Crystal; Space group; Case; Method; Remark; Result; measured
TiMoGe2Si2; #22; -; MS2; -; N(E) within ~0.2 eV of EF 0.397 states/eV per atom; -
Al3PAs2; P3m1; -1.2% biaxial strain in the (0001) plane; PBEsol; without LO-TO splitting; highest-frequency Γ mode without LO–TO splitting 431 cm⁻¹; -
CuTe2Br; -; sheet, fixed CuTe2Cl cell; PBEsol; -; ionization potential (IP) 5.03 eV; -
KLaO2; #166; -; LDA; -; cell volume per atom 17.6 Å³/atom; volume 18.49 Å³/atom (diffraction)
ordered AlP0.25As0.5Sb0.25; #121; -; PBE; without LO-TO splitting; highest-frequency Γ mode without LO–TO splitting 394 cm⁻¹; -
theta-Al2O3; -; under biaxial strain of +2% in the (001) plane; revPBE+D3(BJ); -; computed bandgap 4.56 eV; unstrained Al2O3 (θ, C2/m): band gap 7.4 eV
HfGe2SiO8; Pmmm; at 7.5 GPa; r2SCAN; -; electron effective mass 0.42 m₀; -
AlB3N4; #44; at a pressure of 1 GPa; PET-OMAD-S+D3(BJ) (machine-learned potential); -; cell volume per atom 9.8 Å³/atom; -
ZrNbCN; P4/mmm; -1.5% uniaxial strain along [001]; PBEsol; -; "a-axis length 3.212 Å; lattice parameter c 4.410 Å; calculated density 7.671 g cm⁻³; average distance from each atom to its closest neighbor 2.205 Å; minimum first-shell distance around Nb 2.205 Å; longest Nb–neighbour distance in the first coordination sphere 2.271 Å"; -
CsLiO; #63; -; HSE06; -; computed direct gap Eg,dir 2.836 eV; -
RuCo3; Pm-3m; -; PBEsol; -; total magnetic moment per atom 0.86 μB per atom; -
NaTlF4; #166; -; LDA; -; wavenumber of the lowest-lying optical phonon at the Brillouin zone centre (negative if imaginary) 105.6 cm⁻¹; -
ordered Cd0.5Zn0.5Se; #166; -; PBEsol+D3(BJ); -; mean Fermi velocity ⟨vF⟩ 4.135 10⁵ m/s; -
WSiC2; P3m1; +2.25% biaxial strain in the (0001) plane; PBE; without LO-TO splitting; highest-frequency Γ mode without LO–TO splitting 736 cm⁻¹; -
FeCoNi2B2; #42; uniaxial strain ε = -1.2% along [010]; PBEsol; -; "a-axis length 4.181 Å; lattice constant b 6.953 Å; lattice parameter c 6.991 Å; calculated density 8.295 g cm⁻³; average distance from each atom to its closest neighbor 2.105 Å; minimum first-shell distance around Co 2.108 Å"; -
Ba2CaReS6; #87; uniaxial [001] strain of -3%, laterally clamped; PBEsol; -; computed bandgap 0.00 eV; -
La2NiGeO6; #123; -; PBEsol; -; total magnetic moment per atom 0.06 μB per atom; -
C15 CaPd2; -; at a pressure of 4 GPa; PBE; -; computed bandgap 0.00 eV; -
ilmenite CdTiO3; R-3; -; WC; -; computed direct gap Eg,dir 3.087 eV; CdTiO3 (R-3): band gap 3.98 eV (film, 125.07 nm, UV-Vis transmission)
MoSe2; -; sheet, +2.4% in-plane uniaxial strain perpendicular to the shortest lattice vector; PBE; -; "mh* (harmonic average over directions) 0.627 m₀; E_strained − E_unstrained 5.663 meV atom⁻¹; uniaxial stress (tension positive) 2.260 N/m"; -
LaIrGe; #109; uniaxial strain ε = +0.8% along [001]; r2SCAN; -; "a-axis length 4.365 Å; lattice parameter c 14.32 Å; calculated density 9.829 g cm⁻³; average distance from each atom to its closest neighbor 2.677 Å; minimum first-shell distance around Ir 2.451 Å; longest Ir–neighbour distance in the first coordination sphere 2.465 Å"; -
HfS2; -; sheet; HSEsol; -; computed direct gap Eg,dir 2.929 eV; -
MgCN2; #166; -; HSE06@PBE; -; computed bandgap 5.09 eV; -
SnBiSbTe4; -; sheet; revPBE; -; ionization potential (IP) 4.97 eV; -
cubic perovskite CsCaF3; -; [110]–[001] shear strain: +1.12%; PBEsol; without LO-TO splitting; highest-frequency Γ mode without LO–TO splitting 369 cm⁻¹; -
CaSi2; #225; -; rVV10; -; cell volume per atom 24.8 Å³/atom; CaSi2 (P-3m1): volume 22.25 Å³/atom (diffraction)
Ag2SeBr6; #225; -; r2SCAN; doubtful; electron effective mass 0.30 m₀; -
InSbPAs; Pmm2; -; LDA; -; "N(E) within ~0.2 eV of EF 0.303 states/eV per atom; mean Fermi velocity ⟨vF⟩ 7.352 10⁵ m/s"; -
YAlO3; #167; R3c symmetry prior to optimization; PBEsol; -; E − E(R-3c) 0.00 meV atom⁻¹; -
ordered Sn0.75Si0.25C; #215; under biaxial strain of -0.75% in the (001) plane; PBEsol; -; "wavenumber of the lowest-lying optical phonon at the Brillouin zone centre (negative if imaginary) 137.9 cm⁻¹; average high-frequency dielectric constant 9.196; isotropically averaged refractive index n(λ → ∞) 3.033"; -
BaSrTi2O6; P4/mmm; +3% biaxial strain in the (001) plane, other dimensions held; PBEsol; -; electron effective mass 0.59 m₀; -
Si2GeO6; #21; under biaxial strain of -0.8% in the (001) plane; PBEsol; -; "longest Ge–neighbour distance in the first coordination sphere 1.729 Å; strain perpendicular to the (001) plane 0.997 %"; -